First-principles data

[HSEsol] KO2I (No. 15): calculated band gap Eg = 2.43 eV
[HSE03] Y3ScGeBiSe2 (No. 6), on the lattice of Y3ScGeBiTe2: calculated band gap Eg = 0.00 eV
[HSE06 hybrid DFT] Ti6PdPt (No. 200): calculated band gap Eg = 0.00 eV
[rVV10] P2O3 (No. 160): calculated band gap Eg = 3.64 eV
[HSEsol] PdS2 (No. 58), +3.6% biaxial strain in the (100) plane: calculated band gap Eg = 0.00 eV [experiment: unstrained PdS2 (Pbca): band gap = 0.8 eV (powder, upper end of quoted experimental range 0.7-0.8 eV)]
[QSGW] pyrite-type SnO2 (No. 205), +3.38% shear strain between [110] and [001]: calculated band gap Eg = 3.49 eV [experiment: unstrained SnO2 (rutile, P42/mnm): band gap = 3.8 eV (powder, UV-vis-NIR diffuse reflectance)]
[DD-r2SCANH+SOC] BaF2 (No. 129), -1.5% uniaxial strain along [110], other dimensions held: calculated band gap Eg = 11.22 eV [experiment: unstrained BaF2 (Fm-3m): band gap = 10.5 eV]
[GGA-PBEsol] CaSiP2O8 (No. 15), -1.2% uniaxial strain along [001]: calculated band gap Eg = 5.63 eV
[PBEsol+DMFT] NbGe2O6 (No. 162): calculated band gap Eg = 0.00 eV
[HSE12s] Co3PtGe4 (No. 12): calculated band gap Eg = 0.00 eV
[HSE06 hybrid DFT] NiAs-type MgSe (P63/mmc): calculated band gap Eg = 3.37 eV [experiment: MgSe (zinc blende, F-43m): band gap = 4.05 eV (300 K)]
[HSEsol] ZrMo2Se8 (No. 164): calculated band gap Eg = 0.55 eV
[evGW@r2SCAN] ScGaF6 (No. 148): calculated band gap Eg = 13.03 eV
[TPSSh] CdGa2PbAs4 (No. 121): calculated band gap Eg = 0.00 eV
[DFT-LDA] Ba2SH2 (No. 139): calculated band gap Eg = 2.15 eV
[GGA-PBEsol] Ga5P4Sb (No. 160), on the lattice of Al5P4Sb: calculated band gap Eg = 0.00 eV